Simulation summary

AgCdAlSe3 (Cm) was studied in r2SCAN meta-GGA, where its lowest zone-centre optic mode frequency (negative when imaginary) equals 30.01 1/cm.
orthorhombic BaCaPt2O6 (Amm2, #38) was studied in DFT (PBEsol), where its bulk modulus B_0 equals 153 GPa.
rhombohedral NiCoGe2Si2 (R3m, #160) was studied in r2SCAN meta-GGA, where its formation energy per atom equals -0.22 eV atom⁻¹.
tetragonal SrMgAuSi2 (I-4m2, #119) was studied in DFT (PBEsol) (remark: without LO-TO splitting), where its highest optical phonon frequency at Γ equals 411 1/cm.
Within DFT (PBEsol), rhombohedral CsSbCl6 (R-3, #148) ((0001) biaxial strain, ε = +1.2%) is found to have an E(ε) − E(0) of 0.342 meV per atom and an average in-plane stress (tensile positive) of 0.143 GPa.
Within DFT (PBEsol), AlGe2Sb (I-42d) is found to have a calculated band-gap energy of 0.20 eV.
tetragonal YSc2InN4 (I4/mmm, #139) (-1% axial strain in the [110] direction) was studied in r2SCAN meta-GGA, where its volume per atom equals 12.6 Å3/atom.
orthorhombic K2CuCl (Cmcm, #63) was studied in r2SCAN meta-GGA, where its near-Fermi-level density of states (DOS, window half-width ≈ 0.2 eV) equals 0.203 states/eV per atom.
chalcopyrite CuBS2 (+1.5% axial strain in the [001] direction) was studied in PET-MAD-S 1.6+D3(BJ) (machine-learned potential), where its E(ε) − E(0) equals 1.141 meV per atom and its uniaxial stress (tension positive) equals 1.779 GPa.
bromellite (BeO) was studied in DFT (PBEsol), where its calculated band-gap energy equals 7.47 eV. Measurements on BeO (P63mc) find a band gap of 10.6 eV (wurtzite).
Within rVV10, HfZrPtSe6 (P3m1) is found to have a bulk modulus B_0 of 39 GPa.
Within r2SCAN+D3(BJ)-ATM, tetragonal Li2InI3 (P-4m2, #115) (4 GPa) is found to have a calculated E_g^dir of 3.236 eV.
monoclinic W2Se2STe (Cm, #8) was studied in AM05, where its calculated band-gap energy equals 0.71 eV.
orthorhombic Sc4Ag4Al3Ga (Imm2, #44) was studied in MACE-MPA-0 (machine-learned potential), where its formation energy per atom equals -0.40 eV atom⁻¹.
Hf5Pt3 (P-4m2) (+1% uniaxial strain along [001]) was studied in DFT (PBEsol), where its near-Fermi-level density of states (DOS, window half-width ≈ 0.2 eV) equals 0.708 states/eV per atom, its E(ε) − E(0) equals 1.819 meV per atom and its uniaxial stress (tension positive) equals 2.961 GPa.
monoclinic SrAu2GeS2Se2 (C2, #5) was studied in DFT (PBEsol), where its formation energy per atom equals -0.65 eV atom⁻¹.
Within HSE06 hybrid DFT, Ba2AuO2F (R-3m) is found to have a volume per atom of 22.7 Å3/atom.
tetragonal Pb2ScNbO6 (P4/mmm, #123) (at the lattice parameters of Pb2AlNbO6) was studied in HSE06 hybrid DFT, where its calculated E_g^dir equals 2.112 eV. In the lab, unstrained Pb2ScNbO6 (alloy, Pm-3m) shows a band gap of 3.2 eV (optical absorption edge).
Within rigid-ion Morse (force field), ilmenite-type ZnTiO3 (R-3, #148) is found to have a volume per atom of 10.4 Å3/atom.
trigonal BaPbBO3Br (P3, #143) ((0001) biaxial strain, ε = +2.4%) was studied in MACE-MPA-0 (machine-learned potential), where its volume per atom equals 25.8 Å3/atom.
monoclinic Cu4AlGaS6 (Cm, #8) ((001) biaxial strain, ε = -1.2%) was studied in HISS, where its volume per atom equals 18.0 Å3/atom.
tetragonal Ag5Cu (P4/mmm, #123) was studied in MS-PBEl, where its formation energy per atom equals 0.04 eV atom⁻¹.
Within DFT (PBEsol), rhombohedral Pb5SSeTe3 (R3m, #160) is found to have a volume per atom of 39.8 Å3/atom.
ZrTa2GaC2 (P63mc) was studied in HSE06 hybrid DFT, where its near-Fermi-level density of states (DOS, window half-width ≈ 0.4 eV) equals 0.248 states/eV per atom.
Within TPSSh, B20 RuSi (-1% axial strain in the [110] direction) is found to have a calculated E_g^dir of 0.776 eV. In experiments on unstrained RuSi (P213), the band gap is 0.26 eV (electrical transport).
Within r2SCAN meta-GGA, orthorhombic Sn3PbSi2 (Imm2, #44) (+3.6% (100) biaxial strain, out-of-plane dimension fixed) (remark: without LO-TO splitting) is found to have a highest optical phonon frequency at Γ of 302 1/cm.
Within r2SCAN meta-GGA, cubic LiZrIrGe (F-43m, #216) is found to have a volume per atom of 15.3 Å3/atom.
cubic CoPtSi (F-43m, #216) was studied in DFT (PBEsol), where its single-crystal elastic constant C44 equals 60.58 GPa, its ν_VRH equals 0.342, its polycrystalline longitudinal sound velocity equals 5.316 km/s, its transverse acoustic velocity v_T in polycrystalline form equals 2.608 km/s and its Debye temperature derived from elastic moduli equals 366.3 K.
trigonal Ni2AgCuIn2 (P3m1, #156) was studied in r2SCAN meta-GGA, where its lowest zone-centre optic mode frequency (negative when imaginary) equals 79.00 1/cm.
Within r2SCAN meta-GGA, monoclinic CdN6 (C2, #5) (5 GPa) (remark: without LO-TO splitting) is found to have a highest optical phonon frequency at Γ of 2192 1/cm.
monoclinic Zn4SSeTe2 (Cm, #8) (-1.5% axial strain in the [010] direction) was studied in DD-r2SCANH, where its calculated band-gap energy equals 1.58 eV.
Within DFT (PBEsol), La2ZrTaGe2 (Immm) (on the lattice of La2HfZrGe2) (remark: without LO-TO splitting) is found to have a highest optical phonon frequency at Γ of 199 1/cm.